Simulation summary

According to DFT-PBE, Li8HfO6 (R-3) has a volume of 9.2 Å3/atom.
At the DFT-PBE level, KTaO3 (Cmcm, #63) shows a volume of 20.6 Å3/atom. Measurements on KTaO3 (Pm-3m) find a volume of 12.69 Å³/atom (298 K, diffraction).